Q: What does r²SCAN give for Mg2ZnS2Se (Cmc2_1)?
A: The average ε∞ is 4.441 and the static refractive index n(0) averaged over directions is 2.107.

Q: What does GGA-PBEsol give for the cesium silver cadmium telluride CsAgCdTe2 (I-4m2) (remark: doubtful)?
A: The average ε∞ is 7.515 and the static refractive index n(0) averaged over directions is 2.741.

Task: estimate the r²SCAN+D3(BJ)-ATM result for Li2Ca4PNSe2 (I4/mmm).
Answer: average ε∞ 6.026 and static refractive index n(0) averaged over directions 2.455

Q: What does r²SCAN+D4 give for Na2LiAg2AuC6 (C2)?
A: The average ε∞ is 3.794 and the static refractive index n(0) averaged over directions is 1.948.

Task: estimate the LDA result for the sodium lithium oxide NaLi3O2 (Pn-3m).
Answer: average ε∞ 2.917, static refractive index n(0) averaged over directions 1.708 and double refraction (ne − no) 0.000

Task: estimate the r²SCAN result for the gold scandium oxide AuScO2 (R-3m).
Answer: average ε∞ 6.625 and static refractive index n(0) averaged over directions 2.574

Q: What does r²SCAN give for Cd2GeSiAs2P2 (C2) (remark: doubtful)?
A: The average ε∞ is 11.31 and the static refractive index n(0) averaged over directions is 3.364.

Q: What does AM05 give for the yttrium aluminum oxide YAlO3 (Imma) (-3% uniaxial strain parallel to [100])?
A: The average ε∞ is 4.263 and the static refractive index n(0) averaged over directions is 2.065.
As measured, unstrained YAlO3 (orthorhombic distorted perovskite (Pbnm), Pnma) has an electronic permittivity of 3.677 (single crystal, along a, 300 K, spectroscopic ellipsometry). As measured, unstrained YAlO3 (perovskite) has a refractive index of 1.94 (emission peak 347 nm).